In3Al3SbP2As3 (P31m) by PBE (remark: doubtful: it includes the strain energy of another functional's geometry) -> mixing enthalpy with respect to P3m1 InAlPAs and P3m1 InAlSbAs -7.804 meV atom⁻¹
orthorhombic Pt3SiGe (Cmcm, #63) by PET-OMat-S (machine-learned potential) -> mean atomic volume 15.9 Å3/atom
monoclinic NbMo2S6 (Cm, #8) by GFN1-xTB (tight binding) -> DOS within ~0.4 eV of E_F 0.510 states/eV per atom
Ga2AlN3 (Imm2), (010) surface, 18.9 Å film by PBE+D3(BJ) -> electron affinity 3.65 eV
antifluorite Mg2Ge, Al at the Ge position, 1-in-8 replacement by r²SCAN (remark: doubtful: the moment doesn't fit the electron count, so bands are partly filled on this k-mesh) -> total magnetic moment per cell 0.717 μB, largest on-site spin moment 0.060 μB
tetragonal PdAu2 (I4/mmm, #139) by r²SCAN -> E_f -0.09 eV per atom
orthorhombic Ti4V3MoN4 (Pmm2, #25) by LDA (VWN) -> DOS within ~0.4 eV of E_F 0.689 states/eV per atom
monoclinic Sb2SSeTe (P21/m, #11) by HSE06 -> calculated minimum direct band gap 0.449 eV
hexagonal WSi2 (P6222) by r²SCAN -> lattice parameter a 4.579 Å, c 6.611 Å [measured: a = 4.614, c = 6.414 Å (hexagonal)]
Pt2Se3Te, sheet by SCAN (remark: doubtful) -> electron affinity 4.52 eV
α-cristobalite GeO2 (P41212, #92), (100) facet, slab thickness = 9.9 Å by PBEsol -> mean distance to the closest neighbouring atom 1.752 Å, slab thickness d between the centres of the outermost atoms 7.208 Å, minimum nearest-neighbour distance 1.735 Å
GeSnO4 (Pmmm) by PBEsol -> E_f -1.70 eV per atom
orthorhombic La2S3 (Pnma, #62), (010) facet, slab thickness = 6.1 Å by LDA -> VBM depth below vacuum 5.18 eV
trigonal Ta2NbC3 (P-3m1, #164) by SevenNet-0 (machine-learned potential) -> C44 177.1 GPa
Sr2ZrRuO6 (I4/m), neutral O vacancy (4-fold site), 30-atom cell, from the pure elements by SevenNet-0 (machine-learned potential) -> formation enthalpy 4.01 eV
cubic ZnCdRh4O8 (F-43m, #216) by LDA -> calculated band gap 0.60 eV
rhombohedral MgInAlO4 (R3m, #160), Ge at the Al position, 1-in-4 replacement by r²SCAN -> substitution energy E_sub 5.72 eV
monoclinic Si4GeC (Pm, #6) by WC -> DOS within ~0.4 eV of E_F 0.226 states/eV per atom
monoclinic ordered Zr0.5Hf0.5Si (P21/m, #11), (010) facet, slab thickness = 7.5 Å by PBEsol -> γ_surf 2.08 J m⁻²
trigonal ZrSnC2 (P3m1, #156), neutral Zr vacancy (site 3 of 4), pure-element reservoirs, 48-atom supercell by PBE -> formation enthalpy 8.02 eV
orthorhombic TiS2 (Pca21, #29) by r²SCAN -> mean atomic volume 17.4 Å3/atom [measured: TiS2 (C2/m): volume 39.12 Å³/atom (diffraction)]
anyuiite (AuPb2) by PBE -> mean atomic volume 26.9 Å3/atom [measured: volume 25.13 Å³/atom (diffraction)]
tetragonal TiRuNiAl (P4mm, #99), (110) facet, slab thickness = 6.4 Å by PBE -> E_vac − E_F 4.67 eV
tetragonal Hf2TiNbO8 (I-4m2, #119) by PBEsol (remark: doubtful) -> DOS within ~0.4 eV of E_F 0.369 states/eV per atom, degree of spin polarisation around E_F 27.64 %